Benchmark for Mn4Nb2O9 (P-3c1)

Volume
- lab: 10.96 Å³/atom (diffraction)
- lab: 11.77 Å³/atom (diffraction)
- lab: 11.74 Å³/atom (diffraction)
- calculated, PBE0: 11.64 Å³/atom
- calculated, r²SCAN0: 11.53 Å³/atom
- calculated, BLYP: 12.09 Å³/atom
- calculated, revPBE: 12.01 Å³/atom
- calculated, HSE: 11.64 Å³/atom
- calculated, GGA-PBE: 11.69 Å³/atom
- calculated, PBE+U: 12.15 Å³/atom
- calculated, LDA: 10.68 Å³/atom
- calculated, r²SCAN+rVV10: 11.41 Å³/atom
- calculated, r²SCANh: 11.54 Å³/atom
- calculated, GGA-PBEsol: 11.16 Å³/atom
- calculated, r²SCAN: 11.53 Å³/atom
- calculated, HSEsol: 11.33 Å³/atom
- calculated, r²SCAN+D4: 11.44 Å³/atom

Lattice constant c
- lab: 14.307 Å (synchrotron powder X-ray diffraction)
- lab: 14.315 Å (diffraction)
- lab: 14.168 Å (diffraction)
- lab: 14.308 Å (powder, 295 K, X-ray diffraction)
- calculated, r²SCANh: 14.27 Å
- calculated, revPBE: 14.57 Å
- calculated, LDA: 14.13 Å
- calculated, BLYP: 14.65 Å
- calculated, r²SCAN: 14.29 Å
- calculated, HSE: 14.31 Å
- calculated, RPBE: 14.61 Å
- calculated, B3LYP: 14.48 Å
- calculated, GGA-PBEsol: 14.25 Å
- calculated, GGA-PBE: 14.45 Å
- calculated, r²SCAN0: 14.24 Å
- calculated, PBE+U: 14.5 Å
- calculated, r²SCAN+U: 14.32 Å
- calculated, PBE0: 14.31 Å

Bulk modulus
- lab: 145.9 GPa (powder, high-pressure synchrotron XRD)
- calculated, r²SCAN: 155 GPa
- calculated, r²SCAN+U: 155 GPa

Highest zone-center phonon (calculated without LO-TO splitting)
- lab: 773 cm⁻¹ (polycrystal, 295 K, Raman)
- calculated, r²SCAN+U: 757 cm⁻¹

Lattice constant a
- lab: 5.326 Å (synchrotron powder X-ray diffraction)
- lab: 5.327 Å (powder, 295 K, X-ray diffraction)
- calculated, LDA: 5.117 Å
- calculated, r²SCANh: 5.294 Å
- calculated, PBE+U: 5.387 Å
- calculated, revPBE: 5.343 Å
- calculated, B3LYP: 5.345 Å
- calculated, PBE0: 5.309 Å
- calculated, r²SCAN: 5.286 Å
- calculated, r²SCAN0: 5.297 Å
- calculated, HSE: 5.308 Å
- calculated, GGA-PBEsol: 5.21 Å
- calculated, BLYP: 5.347 Å
- calculated, GGA-PBE: 5.294 Å
- calculated, r²SCAN+rVV10: 5.271 Å
- calculated, r²SCAN+D4: 5.275 Å

Density
- lab: 5.19 g/cm³ (298 K, X-ray density)
- calculated, r²SCAN: 5.28 g/cm³
- calculated, r²SCAN+U: 5.2 g/cm³